{"compound": "tetragonal Rb6Mg5Br2Cl14", "space_group": "No. 107", "method": "HSE06", "calculated band-gap energy [eV]": 4.98}
{"compound": "Zn2TaN3", "space_group": "Cmc21", "experiment": "Zn2TaN3 (alloy, P63mc): band gap 2.4 eV (film, UV-Vis absorption)", "method": "r2SCAN+rVV10", "calculated band-gap energy [eV]": 2.63}